According to GGA-PBE, CdHgO2 (P4/mmm) has a N(E) within ~0.2 eV of E<sub>F</sub> of 0.152 states/eV per atom and an average Fermi velocity of 3.385 10⁵ m/s.
At the GGA-PBEsol level, ordered CdS<sub>0.625</sub>Se<sub>0.375</sub> (P3m1) shows an average electron effective mass of 0.08 m_e.
At the GGA-PBEsol level, WHfO<sub>5</sub> (I4mm) (remark: doubtful) shows a harmonic average of the effective mass of holes over crystal directions of 1.560 m_e.
According to rev-vdW-DF2, BN (boron nitride) (Fmm2) (pressure: 2 GPa) (remark: without LO-TO splitting) has an ω<sub>max</sub>(Γ) of 1352 1/cm. Experimentally, BN (hexagonal, AA' stacking, P63/mmc) at ambient pressure has a highest zone-centre phonon of 1366 cm⁻¹ (Raman spectroscopy).
According to TPSS, hcp iridium ((0001) biaxial strain, ε = -3%) has a lowest optical phonon frequency at Γ (imaginary shown as negative) of 117.8 1/cm.
At the GGA-PBEsol level, Ba2BiTaO6 (C2/m) (-1% biaxial strain in the (001) plane) shows a first-shell Bi bond distance (max.) of 2.335 Å and a strain perpendicular to the (001) plane of 1.007 %.
At the GGA-PBEsol level, SnWMn (P6<sub>3</sub>/mmc) shows a crystallographic density D<sub>x</sub> of 12.09 g cm⁻³, an average nearest-neighbor distance of 2.664 Å, a cell parameter a of 4.603 Å, a lattice constant c of 5.351 Å and an average distance from the W site to its 11 nearest neighbors of 2.834 Å.
According to GGA-PBE, NbTaCN (Pmm2) has a N(E) within ~0.2 eV of E<sub>F</sub> of 0.549 states/eV per atom and an average Fermi velocity of 3.595 10⁵ m/s.
According to GGA-PBE, Pt3NiGeSi3 (Pm) (at 16 GPa) has a N(E) within ~0.2 eV of E<sub>F</sub> of 0.252 states/eV per atom.
At the GGA-PBEsol level, Nb<sub>3</sub>CN<sub>2</sub> (P-3m1) shows an average volume per atom of 11 Å^3/atom.
According to LDA, FeLi<sub>2</sub>Te<sub>2</sub> (P-4m2) ((001) biaxial strain, ε = +1%) (remark: not the ground state) has a N(E) within ~0.2 eV of E<sub>F</sub> of 0.981 states/eV per atom, a degree of spin polarisation around E<sub>F</sub> of -98.77 % and a largest atomic spin magnetic moment of 3.165 μB.
At the PBE+D3(BJ) level, WTaSe<sub>4</sub> (C2/m) shows an average volume per atom of 20 Å^3/atom.
At the HSE06@PBE level, GaAlN2 (P3m1) (-2% biaxial strain in the (0001) plane) shows a calculated E<sub>g</sub> of 4.0 eV.
According to PBE+D3(BJ), ordered InSe<sub>0.5</sub>S<sub>0.5</sub> (P6<sub>3</sub>mc) has a bulk modulus of 28 GPa.
According to PBE+D3(BJ), ordered W<sub>0.75</sub>Mo<sub>0.25</sub>Se<sub>2</sub> (Imm2) ((010) biaxial strain, ε = -2.25%) has an average volume per atom of 19 Å^3/atom.
At the GGA-PBEsol level, Ge3N4 (P31c) (+2% biaxial strain in the (0001) plane) shows an average volume per atom of 13 Å^3/atom.
At the r²SCAN+D4 level, TlNaSe<sub>2</sub> (I-4m2) shows a N(E) within ~0.2 eV of E<sub>F</sub> of 0.364 states/eV per atom.
At the GGA-PBEsol level, In<sub>5</sub>N<sub>3</sub>As<sub>2</sub> (I-4m2) shows a lowest optical phonon frequency at Γ (imaginary shown as negative) of 32.79 1/cm.
According to GGA-PBEsol, SiC (silicon carbide) (P3m1) has a ΔH<sub>f</sub> of -0.3 eV atom⁻¹. In the lab, SiC (β, F-43m) shows a formation enthalpy of -66.88 kJ/mol (298 K).
According to HSE, kesterite copper zinc tin sulfide has a calculated direct gap E<sub>g</sub>,dir of 1.346 eV.
At the r²SCAN level, AlScZnO<sub>4</sub> (Imma) shows a Debye temperature Θ<sub>D</sub> from the average sound velocity of 678.5 K.
At the MS2 level, ScRuFe2O6 (R3) shows a net spin moment of 0.1 μB/atom.
According to GGA-PBE, ThCr2Si2-type BaCo2As2 (I4/mmm) (spins alternating (110) planes) has an average volume per atom of 20 Å^3/atom.
At the GGA-PBEsol level, GaInScN<sub>3</sub> (P3m1) (-2.4% biaxial strain in (10-10), no Poisson relaxation) shows an average nearest-neighbor distance of 2.159 Å, a distance from indium to the closest atom in its first coordination shell of 2.248 Å and a first-shell In bond distance (max.) of 2.271 Å.
According to LDA, ordered Ge<sub>0.75</sub>Si<sub>0.25</sub> (P-4m2) has a bulk modulus of 79 GPa.
At the r²SCAN level, Ni<sub>9</sub>Cr<sub>3</sub>O<sub>16</sub> (P-4m2) shows a net spin moment of 0.2 μB/atom.
According to GGA-PBE, TiAs (P63/mmc) has an average volume per atom of 17 Å^3/atom.
According to BLYP, BaSrTi2O6 (Pm) has an average volume per atom of 13 Å^3/atom.
According to LDA, Sn2GeSeTe2 (P3m1) (+1% biaxial strain in the (0001) plane, other dimensions held) (remark: doubtful: the gap is so narrow that the bands may be inverted) has an average electron effective mass of 0.13 m_e.
At the LDA level, LuGa2AlS6 (R3) shows an average electron effective mass of 0.19 m_e.
At the WC level, face-centered tetragonal indium shows an average volume per atom of 26 Å^3/atom. Experiment gives it a volume of 25.49 Å³/atom (diffraction).
According to optB88-vdW, Heusler Ni<sub>2</sub>MnGe has a N(E) within ~0.2 eV of E<sub>F</sub> of 0.689 states/eV per atom, an average Fermi velocity of 3.916 10⁵ m/s, a degree of spin polarisation around E<sub>F</sub> of -26.48 % and a largest atomic spin magnetic moment of 3.260 μB.